Computed values

EAM (force field) predicts that AuAg4 [I4/m] has an incompressibility of 105 GPa. MS1 gives MgCaRh2Ge2 [P4mm] a near-Fermi-level density of states (DOS, window half-width ≈ 0.2 eV) of 0.415 states/eV per atom. DFT (PBEsol) gives Sc2ZrSe4 [Cmmm] a ΔHf of -1.64 eV/atom. DFT (PBEsol) gives Cd2InAl3O8 [R-3m] (remark: without LO-TO splitting) a highest optical phonon frequency at Γ of 697 cm^-1. HSE03 gives Si7C [Pmm2] a mean atomic volume of 17.2 Å^3/atom. HSE06 hybrid DFT gives AgInS2 [P3m1] a near-Fermi-level density of states (DOS, window half-width ≈ 0.2 eV) of 0.064 states/eV per atom. MS2 gives ordered Hg0.5Zn0.5S [P3m1] (remark: doubtful: it includes the strain energy of another functional's geometry) a ΔHf of -0.41 eV/atom. HSE12s predicts that Sn3S2Se4 [P-3m1] (with the lattice vectors of Zr3S2Se4) has a calculated band gap of 1.24 eV. DFT (PBEsol) predicts that MgCdZn2S4 [P-42m] ((001) biaxial strain, ε = +2%) has a mean atomic volume of 21.6 Å^3/atom. MACE-MPA-0 (machine-learned potential) predicts that wurtzite-kesterite Ag2ZnSiS4 ((010) biaxial strain, ε = +3%) has a total energy per atom referenced to zero strain of 10.03 meV per atom and a mean in-plane normal stress in the tension-positive convention of 2.437 GPa. DFT (PBEsol) predicts that wurtzite AlAs [P63mc] (at 4 GPa) (remark: without LO-TO splitting) has a highest optical phonon frequency at Γ of 379 cm^-1. Measurements on AlAs (zinc blende, F-43m) at ambient pressure find a highest zone-centre phonon of 363 cm⁻¹ (Raman). optB88-vdW predicts that ZrRhBi [F-43m] (remark: doubtful) has a conduction-band effective mass of 0.72 mₑ.